{"formula": "hexagonal LiCuS", "sg": "P63/mmc, no. 194", "xc": "HSE03", "calculated Eg^dir [eV]": 1.829}
{"formula": "tetragonal CuGaSnSe4", "sg": "I-4, no. 82", "xc": "HSE", "calculated Eg^dir [eV]": 1.581}
{"formula": "rhombohedral GaAlN2", "sg": "R3m, no. 160", "xc": "HSE", "calculated Eg^dir [eV]": 4.020}
{"formula": "monoclinic LiC2O2", "sg": "C2/m, no. 12", "xc": "r²SCAN", "calculated Eg^dir [eV]": 2.915}
{"formula": "trigonal GaPbIO6", "sg": "P312, no. 149", "xc": "GW (G0W0 from HSE06)", "calculated Eg^dir [eV]": 4.837}
{"formula": "orthorhombic Ga5AlP4Sb2", "sg": "Pmm2, no. 25", "xc": "HSE", "calculated Eg^dir [eV]": 1.046}
{"formula": "tetragonal MgAl2Se4", "sg": "I-42m, no. 121", "case": "under biaxial strain of +3% in the (001) plane", "xc": "r²SCAN", "calculated Eg^dir [eV]": 2.558}
{"formula": "rhombohedral Mg3HgSe4", "sg": "R-3m, no. 166", "xc": "LMBJ", "calculated Eg^dir [eV]": 1.306}
{"formula": "triclinic Te2O3F2", "sg": "P-1, no. 2", "case": "under biaxial strain of -1% in the (001) plane", "xc": "HSE06+D3(BJ)", "calculated Eg^dir [eV]": 4.865, "strain energy [meV per atom]": 0.672, "mean in-plane stress (negative in compression) [GPa]": -0.785}
{"formula": "triclinic Sr4ZrPb3O12", "sg": "P-1, no. 2", "case": "+1.6% equibiaxial strain in (010), other strain components zero", "xc": "HSE", "calculated Eg^dir [eV]": 2.070}
{"formula": "LiCa4B3N6", "sg": "Im-3m", "xc": "SOGGA11-X", "calculated Eg^dir [eV]": 6.098}
{"formula": "monoclinic CsRb2InBr3Cl", "sg": "Pm, no. 6", "case": "under biaxial strain of +1.6% in the (001) plane", "xc": "GGA-PBEsol", "calculated Eg^dir [eV]": 3.212}
{"formula": "LiCu2SbS4", "sg": "I-42m", "xc": "r²SCAN", "calculated Eg^dir [eV]": 0.405}
{"formula": "tetragonal Pb3S2Se", "sg": "I4/mmm, no. 139", "case": "pressurized to 4 GPa", "xc": "HSE12", "calculated Eg^dir [eV]": 0.691}
{"formula": "orthorhombic B3NP2", "sg": "Imm2, no. 44", "case": "+1.5% strain applied along the [010] axis", "xc": "r²SCAN", "calculated Eg^dir [eV]": 1.297}
{"formula": "orthorhombic Cu3TaSe2Te2", "sg": "Cmm2, no. 35", "xc": "HSE", "calculated Eg^dir [eV]": 2.451}
{"formula": "rhombohedral In4AlAs4Sb", "sg": "R3m, no. 160", "case": "in the In4AlP4Sb lattice", "xc": "HSE", "calculated Eg^dir [eV]": 0.275}
{"formula": "trigonal In4Ga2P3As3", "sg": "P3m1, no. 156", "case": "pressurized to 3 GPa", "xc": "evGW0@r2SCAN", "calculated Eg^dir [eV]": 1.074}
{"formula": "monoclinic In2GaAlP3As", "sg": "Cm, no. 8", "xc": "HSE", "calculated Eg^dir [eV]": 1.764}
{"formula": "chalcopyrite zinc tin arsenide", "case": "-1.6% strain applied along the [001] axis", "xc": "GW (G0W0 from HSE06)", "calculated Eg^dir [eV]": 0.738, "lab value": "unstrained ZnSnAs2 (I-42d): band gap = 0.59 eV (single crystal)"}
{"formula": "B2NAs", "sg": "P-4m2", "xc": "GW (G0W0 from r2SCAN)", "calculated Eg^dir [eV]": 0.875}
{"formula": "tetragonal Sr2IrH5", "sg": "I4mm, no. 107", "case": "+2.4% strain applied along the [001] axis", "xc": "PBEsol+D3(BJ)", "calculated Eg^dir [eV]": 0.729}
{"formula": "monoclinic RbNaSb2S4", "sg": "C2, no. 5", "xc": "MS2", "calculated Eg^dir [eV]": 1.798}
{"formula": "hexagonal MoN2 (molybdenum dinitride)", "sg": "P-6m2, no. 187", "case": "under biaxial strain of +1.5% in the (0001) plane", "xc": "M11", "calculated Eg^dir [eV]": 5.588}
{"formula": "rhombohedral LiInS2 (lithium indium sulfide)", "sg": "R-3m, no. 166", "xc": "v2-sregTM", "calculated Eg^dir [eV]": 2.201, "lab value": "LiInS2 (Pna21): band gap = 3.56 eV (295 K, optical transmittance)"}
{"formula": "rhombohedral Sc2BaSnO6", "sg": "R3, no. 146", "case": "in the Sc2PbSnO6 lattice", "xc": "LAK", "calculated Eg^dir [eV]": 4.000}
{"formula": "cubic TlRbSe", "sg": "F-43m, no. 216", "case": "in the CsRbSe lattice", "xc": "HSE", "calculated Eg^dir [eV]": 2.348}
{"formula": "Ca3Sn2PbSe6", "sg": "C2/m", "xc": "HSE", "calculated Eg^dir [eV]": 0.279}
{"formula": "CsLaSSe", "sg": "R3m", "xc": "GGA-PBEsol", "calculated Eg^dir [eV]": 2.376}
{"formula": "Cu2GaScS4", "sg": "I-42m", "xc": "HSE", "calculated Eg^dir [eV]": 2.433}
{"formula": "rhombohedral CaSnSe2", "sg": "R-3m, no. 166", "case": "in the SrSnSe2 lattice", "xc": "HSE", "calculated Eg^dir [eV]": 1.555}
{"formula": "β-vanadia", "xc": "MS1", "calculated Eg^dir [eV]": 2.181, "lab value": "V2O5 (Pmmn): smallest direct gap = 2.3 eV (powder, diffuse reflectance)"}